We ran LDA on monoclinic Co3 Ru1 Si8 (C2/m) (20 GPa) and found that its density of states within about 0.4 eV of the Fermi energy is 0.370 states/eV per atom. We ran MACE-MPA-0 (machine-learned potential) on HgZnSiSe2S2 (P-4) and found that its cell volume per atom is 24.6 Å³ per atom. We ran PBE on tetragonal Na2 Nb1 O6 Ta1 (P4/m) and found that its cell volume per atom is 12.2 Å³ per atom. We ran PBEsol on tetragonal Ag1 Zn1 (P4/mmm) (sheared by +1.5% between the [110] and [001] axes) and found that its density of states within about 0.2 eV of the Fermi energy is 0.242 states/eV per atom, its Fermi velocity averaged over the Fermi surface is 14.33 10⁵ m/s, its strain energy E_s is 0.479 meV per atom and its σ_shear is 0.894 GPa. As measured, As3 W2 (C2/m) has a = 13.322, b = 3.277, c = 9.593 Å (295 K, powder XRD, on the paper's own axes). When monoclinic As3 W2 (C2/m) ([100] axis strained uniaxially by +0.8%) is calculated with PBE, the a is 13.59 Å, the b lattice parameter is 3.295 Å, the unit-cell parameter c is 9.725 Å, the mass density is 11.05 g/cc, the mean NN distance is 2.543 Å and the shortest W–neighbor distance in the first coordination shell is 2.546 Å. We ran PBEsol on tetragonal Nb1 O6 Sr2 Ti1 (I4/m) and found that its cell volume per atom is 12.4 Å³ per atom. In experiments on BiFeO3 (R3c), the ordered moment is 3.8 μB (for Fe, approximate). We ran PBE+U on rhombohedral BiFeO3 and found that its maximum local spin moment is 4.097 μB. When rhombohedral ordered KCl0.5I0.5 (R-3m) is calculated with HSE06@PBE, the calculated band-gap energy is 4.64 eV.